| formula | space group | system | method | remark | result | measured |
|---|---|---|---|---|---|---|
| Pb4OS3 | Pm-3m | - | r2SCAN+rVV10 | - | bulk modulus 64 GPa | - |
| orthorhombic NiGeRuO$_5$ | Pnma, No. 62 | - | r2SCAN+U | - | density 5.53 g/cm³; energy above competing phases 144 meV/atom | - |
| monoclinic V$_3$Sc$_2$Sb$_4$ | P2$_1$/m, No. 11 | - | r2SCAN+rVV10 | - | volume 21.5 Å³ per atom | - |
| ScNiAs | P-62m | - | r2SCAN+rVV10 | - | shear modulus 72 GPa; Young's modulus 184 GPa | - |
| hexagonal ZrCr$_2$MgTe$_5$ | P$\bar{6}$m2, No. 187 | - | r2SCAN+rVV10 | the magnetic order is undecided | net magnetic moment 0.00 μB per atom | - |
| monoclinic NiZnY$_2$Se$_5$ | Cm, No. 8 | spin-unpolarized | r2SCAN+rVV10 | - | formation energy -1.40 eV per atom | - |
| tetragonal AlMn$_3$ | I4/mmm, No. 139 | (100) surface plane | r²SCAN | - | work function 4.46 eV | - |
| rhombohedral MnBr$_2$ | R$\bar{3}$, No. 148 | - | r2SCAN+U+rVV10 | - | theoretical band gap 3.39 eV | MnBr2 (P-3m1): band gap = 4.4 eV (film, 1 layer, 1.7 K, scanning tunnelling spectroscopy) |
| tetragonal Mn$_3$Ta$_3$C | P4/mmm, No. 123 | j: 0.57, double counting: fixed, bands: pbesol, kelvin: 600 | PBEsol+DMFT at 600 K with J = 0.57 eV and a fixed double counting, paramagnetic | - | paramagnet's gap by DMFT 0.0 eV; mass enhancement by DMFT 2.46; electronic heat capacity coefficient γ by DMFT, per formula unit 70.5 mJ/(mol K²); paramagnet's largest lasting local moment along one axis by DMFT 1.75 μB; largest instantaneous local moment along one axis by DMFT 2.59 μB | - |
| AlP | P42/mnm | - | r2SCAN+rVV10 | - | volume 21.4 Å³ per atom | - |
| LiReO4 | P63mc | - | r2SCANh | - | net magnetic moment 0.00 μB per atom | - |
| orthorhombic Mn$_2$C | Pnnm, No. 58 | - | r2SCAN+rVV10 | - | volume 10.4 Å³ per atom | - |